Computed values

PET-OMat-S (machine-learned potential) run on GaAlNSb (P-4m2) (remark: without LO-TO splitting) finished: top optical phonon = 756 cm⁻¹
rVV10 run on Nb3SeS8 (C2/m) finished: energy of formation = -0.77 eV per atom
DFT-HSE06 run on vanadium nickel silicide (VNi2Si2) (P4/mbm) finished: density of states within about 0.2 eV of the Fermi level = 0.339 states/eV per atom
DFT-PBEsol run on Ti2Hg (I4/mmm) finished: lowest optical phonon at the zone centre (negative if imaginary) = 101.0 cm⁻¹
r2SCAN+D3(BJ)+SOC run on ScPt2 (I4/mmm) finished: volume = 16.6 Å³ per atom
DFT (LDA) run on Sc2CuAg intermetallic (P4/mmm) finished: density of states within about 0.4 eV of the Fermi level = 0.921 states/eV per atom
TM run on chromium hafnium tungsten nitride (CrHfWN3) (P3m1), keeping the CrTiWN3 lattice finished: density of states within about 0.2 eV of the Fermi level = 0.436 states/eV per atom
vdW-DF-cx run on Nb2MoAu intermetallic (P4/mmm) finished: volume = 17.0 Å³ per atom
PET-OMat-S (machine-learned potential) run on Rh2Au3 intermetallic (I4/mmm) finished: lowest optical phonon at the zone centre (negative if imaginary) = 58.58 cm⁻¹
DFT-PBEsol run on Nb4AlSiN2 (P-6m2) finished: resistivity at 300 K = 58.9 μΩ cm
DFT (LDA) run on vacancy-ordered double perovskite Cs2PtCl6 finished: calculated smallest direct gap = 1.843 eV [measured: optical gap = 2.16 eV (powder)]
DFT-r2SCAN run on cesium silver rhodium chloride (Cs2AgRhCl6) (P-3m1), (10-10) in-plane biaxial strain of -1% finished: calculated smallest direct gap = 1.695 eV
DFT (LDA) run on BaZn intermetallic (Cmcm) finished: volume = 30.1 Å³ per atom
DD-r2SCANH run on Mg2CdZnSe2S2 (Amm2) finished: calculated band gap = 3.60 eV
PET-OMat-S (machine-learned potential) run on Ta2GeC (R3m) (remark: without LO-TO splitting) finished: top optical phonon = 624 cm⁻¹
DFT-PBEsol run on Cu2AgZn (P4mm) finished: resistivity times mean free path, ρλ (in the basal plane) = 7.132 10⁻¹⁶ Ω m², resistivity times mean free path, ρλ (along c) = 7.954 10⁻¹⁶ Ω m²